{"formula": "AgNiTi", "sg": "I4mm", "xc": "hybrid DFT (HSE06)", "elastic constant C13 [GPa]": 102.5, "elastic constant C33 [GPa]": 196.3, "elastic constant C44 [GPa]": 74.32, "Poisson's ratio (Hill average)": 0.317}
{"formula": "VFe2Ni", "sg": "R-3m", "xc": "DFT (r2SCAN)", "remark": "doubtful", "magnetic moment [μB/atom]": 1.39}
{"formula": "CuHf₄Ni", "sg": "P4/mmm", "xc": "DFT (PBEsol)", "formation energy [eV/atom]": -0.24}
{"formula": "AcBiNa₂Se₄", "sg": "P2/m", "xc": "MACE-MPA-0 (machine-learned potential)", "formation energy [eV/atom]": -1.24}
{"formula": "NiPt₅", "sg": "P4/mmm", "xc": "OFR2", "density of states within about 0.2 eV of the Fermi level [states/eV per atom]": 1.518, "spin polarisation near the Fermi level [%]": -3.36, "largest spin moment on one atom [μB]": 0.808}
{"formula": "Cr₂La₂O₃S₂", "sg": "I4/mmm", "xc": "DFT (r2SCAN)", "remark": "not the ground state", "density of states within about 0.2 eV of the Fermi level [states/eV per atom]": 0.261, "spin polarisation near the Fermi level [%]": 99.42, "largest spin moment on one atom [μB]": 3.262}
{"formula": "ReS₈Sn₂Zr", "sg": "C2/m", "xc": "PET-MAD-S 1.6 (machine-learned potential)", "shear modulus (Hill average) [GPa]": 24.98, "Young's modulus (Hill average) [GPa]": 62.45, "Poisson's ratio (Hill average)": 0.250, "longitudinal speed of sound in a polycrystal [km/s]": 4.031, "transverse speed of sound in a polycrystal [km/s]": 2.327, "elastic Debye temperature [K]": 269.9}
{"formula": "Ti2Ir", "sg": "I4/mmm", "xc": "DFT (PBEsol)", "lowest optical phonon at the zone centre (negative if imaginary) [cm⁻¹]": 177.5, "resistivity from phonons at 300 K (in the basal plane) [μΩ cm]": 7.375, "resistivity from phonons at 300 K (along c) [μΩ cm]": 14.13, "electron-phonon coupling constant λ": 0.151, "electrons' mean free path at 300 K [nm]": 17.03}
{"formula": "AuNaTe", "sg": "F-43m", "xc": "SCAN0", "computed smallest direct gap [eV]": 0.507}
{"formula": "InGa2AlSb4", "sg": "P-42m", "case": "+2% biaxial strain in the (001) plane, other dimensions held", "xc": "optB88-vdW", "remark": "without LO-TO splitting", "highest zone-center phonon [cm-1]": 273}
{"formula": "Li₃Tl", "sg": "Fm-3m", "case": "+0.5% biaxial strain in the (111) plane", "xc": "DFT (PBEsol)", "lowest optical phonon at the zone centre (negative if imaginary) [cm⁻¹]": 183.6}
{"formula": "GaInO₇Zn₄", "sg": "P6₃/mmc", "case": "+1.2% biaxial strain in the (0001) plane", "xc": "DFT (r2SCAN)", "volume [Å³/atom]": 11.9}
{"formula": "Cr₂MoNb₂Ta", "sg": "Cmmm", "case": "-1.2% biaxial strain in the (010) plane", "xc": "DFT (r2SCAN)", "density of states within about 0.2 eV of the Fermi level [states/eV per atom]": 0.747, "energy relative to the unstrained cell [meV/atom]": 4.631, "mean in-plane stress, positive in tension [GPa]": -4.232}
{"formula": "InGaN2", "sg": "P3m1", "case": "-3% uniaxial strain along [0001], other dimensions held", "measured": "In0.5Ga0.5N (alloy, wurtzite, P63mc): band gap = 1.75 eV (film, 295 K, optical absorption)", "xc": "GW (G0W0 from PBEsol)", "computed band gap [eV]": 1.34}
{"formula": "Ca6SeS5", "sg": "P-62m", "xc": "DFT (LDA)", "elastic Debye temperature [K]": 435.7}
{"formula": "BaO₃Pt", "sg": "C2/m", "xc": "DFT (PBEsol)", "volume [Å³/atom]": 15.1}